DFT results

In the lab, BaBiO3 (C2/m) shows a volume of 16.51 Å³/atom (diffraction). Calculations on barium bismuthate (P-1, no. 2) with DFT (PBEsol) yield a cell volume per atom of 16.4 A^3/atom.
With DFT (r2SCAN), we obtain for ordered Rb0.5Na0.5SbS2 (C2, no. 5) a cell volume per atom of 29.3 A^3/atom.
With DFT (PBEsol), we obtain for Y3CuAl3Sn2 (P-62m) a cell volume per atom of 21.3 A^3/atom.
With SCAN, we obtain for SrHgSi (P63/mmc) a cell volume per atom of 25.9 A^3/atom.